Formula & Space group & Case & experiment & Functional & Remark & Result \\
\hline
Cu2 Se2 Sr1 & #164 & - & - & DFT-PBEsol & - & density 6.072 g/cm³; mean distance to the nearest neighbour 2.584 Å; lattice constant a 4.116 Å; lattice constant c 6.945 Å; mean distance from the Cu site to its 4 nearest neighbours 2.474 Å \\
As2 Cs1 Cu4 Rb1 & #25 & - & - & DFT-PBEsol & - & density 5.518 g/cm³; mean distance to the nearest neighbour 2.639 Å; lattice constant a 4.228 Å; lattice constant b 6.690 Å; lattice constant c 6.623 Å; mean distance from the Cu site to its 6 nearest neighbours 2.456 Å \\
BaCdAu2As2 & P-3m1 & - & - & DFT-r2SCAN & - & density 9.376 g/cm³; mean distance to the nearest neighbour 2.797 Å; lattice constant a 4.464 Å; lattice constant c 8.144 Å; mean distance from the Cd site to its 12 nearest neighbours 3.116 Å \\
Au4 Ca3 Sr1 & #156 & - & - & DFT-r2SCAN & - & density 6.761 g/cm³; mean distance to the nearest neighbour 2.930 Å; lattice constant a 4.701 Å; lattice constant c 12.78 Å; mean distance from the Au site to its 3 nearest neighbours 2.803 Å \\
Ag1 Al1 Cu1 Ni1 & #47 & - & - & DFT-r2SCAN & - & density 8.124 g/cm³; mean distance to the nearest neighbour 2.587 Å; lattice constant a 3.535 Å; lattice constant b 3.779 Å; lattice constant c 3.933 Å; mean distance from the Ni site to its 12 nearest neighbours 2.653 Å \\
Cu3In2Sb & Amm2 & - & - & DFT-r2SCAN & - & density 7.997 g/cm³; mean distance to the nearest neighbour 2.640 Å; lattice constant a 4.208 Å; lattice constant b 4.200 Å; lattice constant c 12.74 Å; mean distance from the Sb site to its 12 nearest neighbours 3.053 Å \\
Ba3 Hf1 O7 Sn1 & #107 & - & - & DFT-r2SCAN & - & density 7.280 g/cm³; mean distance to the nearest neighbour 2.238 Å; lattice constant a 4.161 Å; lattice constant c 21.64 Å; mean distance from the Ba site to its first shell of neighbours 2.895 Å \\
Sr2FeZnO6 & Fm-3m & - & - & DFT-r2SCAN & - & density 5.595 g/cm³; mean distance to the nearest neighbour 2.045 Å; lattice constant a 7.752 Å; mean distance from the Fe site to its 6 nearest neighbours 1.848 Å \\
TiCoGe & P63/mmc & - & - & DFT-PBEsol & - & density 7.652 g/cm³; mean distance to the nearest neighbour 2.469 Å; lattice constant a 4.110 Å; lattice constant c 5.324 Å; shortest distance from Co to another atom 2.373 Å \\
As4 Mg1 Mo2 Zn1 & #164 & - & - & DFT-r2SCAN & - & density 6.797 g/cm³; mean distance to the nearest neighbour 2.593 Å; lattice constant a 3.578 Å; lattice constant c 12.80 Å; mean distance from the As site to its 6 nearest neighbours 2.615 Å \\
Ge1 Mn1 Te4 Tl2 & #121 & - & a = 8.399, c = 6.963 Å & DFT-HSE06 & - & density 6.724 g/cm³; mean distance to the nearest neighbour 2.856 Å; lattice constant a 8.576 Å; lattice constant c 7.029 Å; mean distance from the Ge site to its 4 nearest neighbours 2.607 Å \\
O8 U3 & #63 & - & density = 8.38 g/cm³ (β, orthorhombic), a = 7.069, b = 11.445, c = 8.303 Å (diffraction, on the paper's own axes) & DFT-PBEsol & - & density 8.473 g/cm³; mean distance to the nearest neighbour 2.056 Å; lattice constant a 6.983 Å; lattice constant b 11.45 Å; lattice constant c 8.257 Å; shortest distance from U to another atom 1.982 Å \\
Ti5Ir4Al & P4/mmm & - & - & DFT-r2SCAN & - & density 11.34 g/cm³; mean distance to the nearest neighbour 2.689 Å; lattice constant a 3.236 Å; lattice constant c 14.48 Å; mean distance from the Ir site to its 14 nearest neighbours 2.882 Å \\
Cl1 N1 & #216 & - & - & rev-vdW-DF2 & - & density 2.389 g/cm³; mean distance to the nearest neighbour 2.235 Å; lattice constant a 5.161 Å; shortest distance from N to another atom 2.235 Å \\
Al1 Mo1 & #166 & - & - & DFT-r2SCAN & - & density 6.605 g/cm³; mean distance to the nearest neighbour 2.774 Å; lattice constant a 2.818 Å; lattice constant c 13.48 Å; shortest distance from Mo to another atom 2.774 Å \\
Mn5 Pt3 & #123 & - & - & DFT-PBEsol & doubtful & density 13.23 g/cm³; mean distance to the nearest neighbour 2.636 Å; lattice constant a 5.441 Å; lattice constant c 3.645 Å; mean distance from the Mn site to its 12 nearest neighbours 2.670 Å \\
LiAg2TaSe4 & P222 & - & - & DFT-r2SCAN & - & density 5.690 g/cm³; mean distance to the nearest neighbour 2.527 Å \\
Pt6AlIn & P4/mmm & P4/mmm order with 33% unlike pairs & - & DFT-r2SCAN & - & density 17.63 g/cm³; mean distance to the nearest neighbour 2.745 Å \\
Cu4 La3 Pd4 & #71 & - & - & DFT-r2SCAN & - & density 8.495 g/cm³; mean distance to the nearest neighbour 2.696 Å; lattice constant a 4.248 Å; lattice constant b 7.044 Å; lattice constant c 14.33 Å; mean distance from the Cu site to its 10 nearest neighbours 2.881 Å \\
thortveitite-type Sc2Ge2O7 & C2/m & - & - & DFT-r2SCAN & - & density 4.175 g/cm³; mean distance to the nearest neighbour 1.809 Å; lattice constant a 6.572 Å; lattice constant b 8.731 Å; lattice constant c 4.932 Å; β of the conventional cell 102.6 ° \\
C$_{22}$H$_{32}$Te$_4$ & #2 & - & - & r2SCAN+D3(BJ) & - & density 2.252 g/cm³; mean distance to the nearest neighbour 1.202 Å; lattice constant a 5.897 Å; lattice constant b 6.935 Å; lattice constant c 15.90 Å; mean distance from the Te site to its 2 nearest neighbours 2.099 Å \\
Ba1 Hf2 O7 Zr1 & #5 & - & - & DFT-HSE06 & - & density 7.957 g/cm³; mean distance to the nearest neighbour 2.092 Å; lattice constant a 7.276 Å; lattice constant b 7.435 Å; lattice constant c 5.382 Å; β of the conventional cell 90.33 ° \\
IrCoSi & P4/nmm & - & - & DFT-r2SCAN & - & density 12.67 g/cm³; mean distance to the nearest neighbour 2.310 Å; lattice constant a 3.539 Å; lattice constant c 5.845 Å; mean distance from the Co site to its 12 nearest neighbours 2.498 Å \\
Mg1 S2 Zn1 & #1 & P1 order & - & DFT-HSE06 & - & density 3.003 g/cm³; mean distance to the nearest neighbour 2.375 Å; lattice constant a 6.786 Å; lattice constant b 7.833 Å; lattice constant c 7.834 Å \\
Al1 Au7 & #2 & - & - & DFT-r2SCAN & - & density 16.89 g/cm³; mean distance to the nearest neighbour 2.628 Å; lattice constant a 5.342 Å; lattice constant b 5.345 Å; lattice constant c 5.525 Å; mean distance from the Au site to its 12 nearest neighbours 2.952 Å \\
Ga1 Se2 Y3 & #15 & - & - & DFT-r2SCAN & - & density 5.535 g/cm³; mean distance to the nearest neighbour 2.892 Å; lattice constant a 7.203 Å; lattice constant b 12.36 Å; lattice constant c 7.079 Å; β of the conventional cell 109.7 ° \\
Fe1 In2 Yb1 & #63 & - & - & DFT-r2SCAN & - & density 8.687 g/cm³; mean distance to the nearest neighbour 2.810 Å; lattice constant a 4.327 Å; lattice constant b 10.77 Å; lattice constant c 7.522 Å; mean distance from the Fe site to its 9 nearest neighbours 2.882 Å \\
cubic inverse perovskite Sr$_3$SiO & - & - & - & DFT-r2SCAN & - & density 3.976 g/cm³; mean distance to the nearest neighbour 2.730 Å; lattice constant a 5.042 Å; mean distance from the Sr site to its 2 nearest neighbours 2.521 Å \\
CuGaAs2Se6 & P-31c & - & - & r2SCAN+D3(BJ) & - & density 5.394 g/cm³; mean distance to the nearest neighbour 2.390 Å; lattice constant a 6.374 Å; lattice constant c 13.25 Å; mean distance from the As site to its 4 nearest neighbours 2.353 Å \\
Co1 F6 Na1 Rh1 & #149 & - & - & DFT-r2SCAN & - & density 4.312 g/cm³; mean distance to the nearest neighbour 2.030 Å; lattice constant a 5.289 Å; lattice constant c 4.750 Å; mean distance from the Na site to its 6 nearest neighbours 2.286 Å \\
Ce2CuO4 & I4/mmm & - & - & DFT-PBEsol & - & density 7.495 g/cm³; mean distance to the nearest neighbour 2.170 Å; lattice constant a 3.919 Å; lattice constant c 11.77 Å; mean distance from the Ce site to its 4 nearest neighbours 2.327 Å \\
Co2 Ga1 Ge1 & #225 & - & - & DFT-r2SCAN & - & density 9.169 g/cm³; mean distance to the nearest neighbour 2.483 Å; lattice constant a 5.734 Å; mean distance from the Ga site to its 8 nearest neighbours 2.483 Å \\